Formula, Symmetry, System, Method, Remark, Result, measured
SbTe₄, "P4/mcc, tetragonal", -, rev-vdW-DF2, -, V/N 33.4 Å³/atom, -
Ge₂Si, "C2/m, monoclinic", -0.5% biaxial strain in the (001) plane, GFN1-xTB (tight binding), -, V/N 23.4 Å³/atom, -
SrFeCO₂, "P4/mmm, tetragonal", spins alternating (100) planes, DFT (PBE), -, net magnetic moment μ 0.00 μB per atom, -
Hf₂CN, "R-3m, rhombohedral", -, DFT (PBE), -, density of states within about 0.2 eV of the Fermi energy 0.226 states/eV per atom; ⟨v_F⟩ 8.865 10⁵ m/s, -
CdSnGe₂O₇, "C2, monoclinic", -, DFT (PBEsol), -, ΔH_f -1.64 eV/atom, -
Ti2SiGe, Pmmm, -1.5% biaxial strain in the (001) plane, DFT (PBEsol), -, unit-cell parameter a 3.573 Å; b-axis lattice constant 3.716 Å; cell length c 4.437 Å; mass per unit volume 5.538 g/cm3; mean nearest-neighbour (NN) spacing 2.577 Å; shortest bond length from Si to its first coordination sphere 2.577 Å, -
ZrNiAl, P-62m, "-4.5% biaxial strain in the (0001) plane, other dimensions held", DFT (PBEsol), -, mean nearest-neighbour (NN) spacing 2.484 Å; shortest bond length from Ni to its first coordination sphere 2.370 Å; longest Ni bond length in the first coordination shell 2.625 Å, -
Mo₂S₃Se, "P2₁/m, monoclinic", +1.2% biaxial strain in the (001) plane, GFN1-xTB (tight binding), doubtful: it relaxed to a cell whose proportions differ from the given one's by over 8%, strain energy 2.899 meV per atom; direction-averaged in-plane stress σ_ip (positive for tension) 2.051 GPa, -
CdSiN₂, "P3m1, trigonal", -, SevenNet-l3i5 (machine-learned potential), -, V/N 12.3 Å³/atom, -
PdCu₅, "C2/m, monoclinic", -, PBE+SOC, -, density of states within about 0.2 eV of the Fermi energy 0.314 states/eV per atom, -
Co3Cu, P-3m1, -1.5% biaxial strain in the (11-20) plane, MEAM (force field), -, strain energy 5.018 meV per atom; direction-averaged in-plane stress σ_ip (positive for tension) -4.799 GPa, -
WSi₃O₈, "C2, monoclinic", -, HSE06@PBE, -, theoretical band gap 2.66 eV, -
Au₄SrP₂, "R-3m, rhombohedral", -, DFT (PBEsol), -, ΔH_f -0.29 eV/atom, -
cubic silver oxide, -, -, PBE+D3, -, lowest ω_opt(Γ) (< 0 if imaginary) 40.37 cm^-1, -
CaYAl₈, "Cmmm, orthorhombic", -, DFT (PBE), -, unit-cell parameter a 5.999 Å; b-axis lattice constant 11.44 Å; cell length c 5.971 Å; mass per unit volume 2.794 g/cm3; mean nearest-neighbour (NN) spacing 2.717 Å; shortest bond length from Y to its first coordination sphere 3.239 Å, -
Cu₂SiO₄, "I4₁/amd, tetragonal", -, DFT (PBEsol), doubtful, density of states within about 0.4 eV of the Fermi energy 0.274 states/eV per atom, -
rhombohedral potassium hexafluoroarsenate, "R-3, rhombohedral", +3% uniaxial strain along [11-20], HSE06@PBE, -, theoretical minimum direct band gap 7.271 eV, -
tetragonal hafnium oxide, -, -1% biaxial strain in the (110) plane, HSE06@PBE, -, theoretical band gap 6.41 eV, unstrained HfO2 (amorphous): band gap = 5.7 eV (electron energy loss spectroscopy)
SnO₂ (tin dioxide), "P4₂/nmc, tetragonal", -, PET-OMAD-S (machine-learned potential), -, V/N 11.4 Å³/atom, SnO2 (P42/mnm): volume = 11.91 Å³/atom (diffraction)
2H-PbI2, P-3m1, -, GW (G₀W₀@PBE), -, theoretical band gap 3.07 eV, "band gap = 2.3 eV (hexagonal, 300 K, direct)"
AlSb (aluminum antimonide), "Cmcm, orthorhombic", -, DFT (PBEsol), -, mass per unit volume 5.480 g/cm3; mean nearest-neighbour (NN) spacing 2.818 Å; unit-cell parameter a 5.634 Å; b-axis lattice constant 5.901 Å; cell length c 16.27 Å; Al-site bond length averaged over the 8 nearest neighbours 2.989 Å, "AlSb (sphalerite, F-43m): density = 4.218 g/cm³"
La₂O₃ (lanthanum oxide), "P-3m1, trigonal", "+2.4% biaxial strain in the (10-10) plane, other dimensions held", r2SCAN+D4, -, lowest ω_opt(Γ) (< 0 if imaginary) 95.34 cm^-1, -
WSe₃ (tungsten triselenide), "P4/ncc, tetragonal", -1.5% biaxial strain in the (001) plane, r2SCAN+rVV10, -, hole effective mass (harmonic mean over directions) 1.260 m_e, -
gamma-titanium aluminide, -, -, r2SCAN meta-GGA, -, density of states within about 0.2 eV of the Fermi energy 0.793 states/eV per atom; ⟨v_F⟩ 4.092 10⁵ m/s; Voigt–Reuss–Hill shear modulus 77.12 GPa; Hill-averaged Young's modulus 191.0 GPa; ν (Hill average) 0.238; polycrystalline P-wave velocity 7.614 km s⁻¹, "TiAl (L1_0, P4/mmm): Young's modulus = 173 GPa (298 K); TiAl (γ, P4/mmm): shear modulus = 70.1 GPa, Poisson's ratio = 0.238"